Calculated properties

Formula & Space group & Case & Theory & Volume [Å³/atom] & expt. \\
\hline
YSc2AlN4 & Cmmm & +1.2% isotropic strain within the (010) plane & r2SCAN & 12 & - \\
CdHgTe2 & R3m & - & r2SCAN & 35 & - \\
KYS2 & R-3m & - & PET-OMAD-S (machine-learned potential) & 25 & volume 25.54 Å³/atom (293 K, diffraction) \\
LiO & P-6m2 & - & CAM-B3LYP & 8 & LiO (P63/mmc): volume 8.37 Å³/atom (diffraction) \\
Sb3AsS2Se4 & Cm & - & r2SCAN+D3(BJ) & 26 & - \\
BaYF5 & P4/mmm & - & BLYP & 15 & - \\
tetragonal YC2 & - & -2% isotropic strain within the (001) plane & rSCAN & 13 & unstrained YC2 (I4/mmm): volume 13.95 Å³/atom (diffraction) \\
geversite (PtSb2) & - & -0.75% isotropic strain within the (001) plane & PBEsol & 22 & unstrained PtSb2 (Pa-3): volume 22.28 Å³/atom (diffraction) \\
GaBAsSb & I212121 & - & LDA & 20 & - \\
NaN3 & I4/mcm & - & r2SCAN+D3(BJ) & 12 & - \\
Ti3InN & Cmmm & - & r2SCAN+D3(BJ) & 15 & - \\
CsRbLiRhBr6 & P3m1 & -1.5% isotropic strain within the (11-20) plane & r2SCAN & 30 & - \\